Simulation summary

In the lab, SrO (Fm-3m) at ambient pressure shows a band gap of 5.7 eV. rock-salt SrO (pressure: 3 GPa) was studied in PBEsol, where its theoretical bandgap equals 3.13 eV.

Within PBEsol, MgCdZnTe3 (space group P3m1) is found to have a bulk modulus B0 of 42 GPa.

alpha′-Ag3In (space group Pm-3m) was studied in BLYP, where its theoretical bandgap equals 0.00 eV.

Ge3Sn (space group P-4m2) was studied in PBEsol, where its volumetric mass density equals 5.445 g/cm3, its mean distance to the closest neighbouring atom equals 2.526 Å, its a-axis lattice constant equals 4.165 Å, its unit-cell parameter c equals 5.917 Å and its average distance from the Sn site to its 4 nearest neighbors equals 2.617 Å.

As measured, NiB (Cmcm) has a resistivity of 50 μΩ cm (298 K). Within PBEsol, NiB (space group Cmcm) is found to have a ρ(300 K) of 10.2 μΩ-cm.

Within Stillinger-Weber (force field), HgZn2Se2Te (space group P3m1) is found to have a C44 of 18.48 GPa, a Hill-averaged Poisson ratio of 0.332, a longitudinal acoustic velocity (polycrystalline average) of 3.773 km s⁻¹, a transverse elastic wave velocity in the polycrystal of 1.893 km s⁻¹ and a Debye characteristic temperature from elastic data of 212.7 K.

Within SevenNet-0 (machine-learned potential), Ta2VCN2 (space group P3m1) is found to have a formation energy of -0.70 eV/atom.

Within LDA, VCd3 (space group I4/mmm) (on the lattice of VAl3) is found to have a density of states N(E) averaged over approximately EF ± 0.2 eV of 0.907 states/eV per atom, an average Fermi velocity of 2.729 10⁵ m/s, a DOS spin polarization near EF of -4.79 % and a maximum site-projected spin moment of 0.992 μ_B.